Task: estimate the DFT-LDA result for Al2Ga4SbPAs4 in C2, no. 5 (+2% (001) biaxial strain).
Answer: theoretical min. direct gap 0.297 eV

Q: What does r2SCAN meta-GGA give for Zn2MgO3 in I-4m2, no. 119?
A: The theoretical min. direct gap is 1.958 eV.
In the lab, Zn2MgO3 (alloy, P63mc) shows a band gap of 3.99 eV (film, optical transmission).